Calculated properties

PBE+D3(BJ) run on mitrofanovite Pt3Te4 (R-3m) finished: density of states N(E) averaged over approximately EF ± 0.4 eV = 0.329 states/eV per atom
r2SCAN meta-GGA run on orthorhombic ordered TiSi0.5Ge0.5 (Pmmm), neutral Ti-on-Si antisite defect, under -1.2% of biaxial strain in the (100) plane (on the ordered crystal's own axes), 32-atom cell finished: density of states N(E) averaged over approximately EF ± 0.4 eV = 0.672 states/eV per atom
vdW-DF-cx run on TaWSe4 (P-6m2) finished: density of states N(E) averaged over approximately EF ± 0.4 eV = 0.367 states/eV per atom
r2SCAN meta-GGA run on AuMnSn (F-43m) finished: density of states N(E) averaged over approximately EF ± 0.4 eV = 0.280 states/eV per atom, DOS spin polarization near EF = 22.29 %, maximum spin magnetic moment on a single atom = 4.141 μB; vs expt.: ordered moment 3.8 μB (for Mn)
LAK run on gamma-Ir2Zn11 (remark: doubtful) finished: density of states N(E) averaged over approximately EF ± 0.4 eV = 0.298 states/eV per atom
TPSS run on rhombohedral Nb2WV3C3 (R3) (remark: doubtful: the average over energy may be far from the value at the Fermi level itself, and can even change the other way) finished: density of states N(E) averaged over approximately EF ± 0.4 eV = 0.507 states/eV per atom
TPSS run on orthorhombic MgHfB4 (Pmmm), neutral H in an interstitial position, 24-atom cell finished: density of states N(E) averaged over approximately EF ± 0.4 eV = 0.185 states/eV per atom
DFT-LDA run on orthorhombic ordered Sn0.5Ge0.5 (Fmmm), under +3% of biaxial strain in the (001) plane finished: density of states N(E) averaged over approximately EF ± 0.4 eV = 0.479 states/eV per atom
DFT (PBE) run on tetragonal BaCu3Ga4 (P4/mmm), neutral Ba self-interstitial, 32-atom cell finished: density of states N(E) averaged over approximately EF ± 0.4 eV = 0.361 states/eV per atom
RPBE run on trigonal PbSnZnSe3 (P3m1) finished: density of states N(E) averaged over approximately EF ± 0.4 eV = 0.059 states/eV per atom
DFT (PBEsol) run on cubic Au3Cu (Pm-3m) finished: density of states N(E) averaged over approximately EF ± 0.4 eV = 0.294 states/eV per atom
r²SCAN+rVV10 run on orthorhombic VCuO4 (Imma) (remark: doubtful: the average over energy may be far from the value at the Fermi level itself, and can even change the other way) finished: density of states N(E) averaged over approximately EF ± 0.4 eV = 0.166 states/eV per atom
r2SCAN meta-GGA run on Ta4WC5 (C2/m) finished: density of states N(E) averaged over approximately EF ± 0.4 eV = 0.346 states/eV per atom
r2SCAN meta-GGA run on hexagonal ordered Zr0.5Ti0.5Re2 (P6_3mc) finished: density of states N(E) averaged over approximately EF ± 0.4 eV = 0.954 states/eV per atom, mixing enthalpy with respect to P63/mmc ZrRe2 and P63/mmc TiRe2 = 5.033 meV atom⁻¹
r²SCAN+rVV10 run on α-Rh2As, As-site P, 1 in 8 finished: density of states N(E) averaged over approximately EF ± 0.4 eV = 0.365 states/eV per atom
DFT (PBEsol) run on hexagonal MoNiP (P-62m), neutral Mo-site vacancy, 27-atom cell finished: density of states N(E) averaged over approximately EF ± 0.4 eV = 0.602 states/eV per atom